Within r2SCAN+rVV10, A15 Nb3Ge (#223) (remark: doubtful: the average over energy may be far from the value at the Fermi level itself, and can even change the other way) is found to have a DOS within ~0.4 eV of EF of 1.026 states/eV per atom. rhombohedral GeSiCSn (#160) was studied in DFT-PBE, where its lattice parameter a equals 3.770 Å and its lattice parameter c equals 18.57 Å. Within DFT-PBEsol, a neutral Si vacancy (site 3 of 7) in Si7C (Cm) (32-atom cell) is found to have a largest atomic shift in the host crystal of 0.719 Å. trigonal Mg3ZnGe2O8 (#164) was studied in DFT-PBEsol, where its mass per unit volume equals 4.434 g/cm³, its average nearest-neighbor distance equals 1.854 Å, its lattice parameter a equals 5.990 Å, its lattice parameter c equals 4.961 Å and its average nearest-neighbor distance around Ge (CN = 4) equals 1.778 Å. trigonal iron aluminum fluoride FeAl2F9 (#164) was studied in LDA+U, where its net magnetization equals 0.4 μB per atom. Within PET-MAD-S 1.6 (machine-learned potential), tetragonal strontium calcium magnesium fluoride Sr2CaMgF8 (#139) is found to have a Γ-point frequency of the computational cell's topmost phonon branch of 395.9 1/cm. The (100) face of monoclinic PdNi intermetallic (#12) (4.3 Å thick) was studied in DFT (LDA), where its DOS within ~0.2 eV of EF equals 1.799 states/eV per atom, its spin polarization around the Fermi energy equals -77.89 % and its maximum atom-resolved spin moment equals 0.879 Bohr magnetons. Within DFT-PBE, the (11-20) surface of TiHfCN (R-3m) (7.8 Å film) is found to have a DOS within ~0.2 eV of EF of 0.317 states/eV per atom. Within PET-OMAD-S (machine-learned potential), a neutral vacancy on the Mo sublattice (V_Mo) in rhombohedral NbMoAl10 intermetallic (#148) (48-site supercell, all Δμ = 0 relative to the elemental phases) is found to have a defect formation enthalpy ΔHf of 3.0 eV. monoclinic tungsten rhenium sulfide WReS4 (#8) was studied in PBE+D3(BJ), where its DOS within ~0.2 eV of EF equals 0.433 states/eV per atom. Within DFT-PBEsol, the (100) surface of MgZn4O5 (I-4) (3.6 Å film) is found to have a computed min. direct gap of 1.581 eV. In the lab, Zn0.8Mg0.2O (alloy, Fm-3m) shows a smallest direct gap of 4.73 eV (film, abstract says band gap). A neutral vacancy on the W sublattice (V_W) in hexagonal niobium tungsten aluminum carbide NbWAlC (#187) (supercell size: 32 atoms) was studied in DFT-PBE, where its DOS within ~0.4 eV of EF equals 0.377 states/eV per atom. Within HSE06@PBE, a 2D sheet of monoclinic BiSbTe3 (#10) (1 ML) is found to have a conduction band minimum below the vacuum level of 4.0 eV. Within DFT-PBE, the (10-10) face of trigonal hafnium titanium carbide Hf2TiC3 (#164) (8.4 Å thick) is found to have a vacuum work function of 3.6 eV. Within PET-MAD-S 1.6+D3(BJ) (machine-learned potential), zinc-blende HgSe is found to have a mean atomic volume of 29 Å^3/atom. In experiments on it, the volume is 28.07 Å³/atom (diffraction). A (110) film of KCl (about 11 Å thick) was studied in DFT (r2SCAN), where its computed min. direct gap equals 5.096 eV.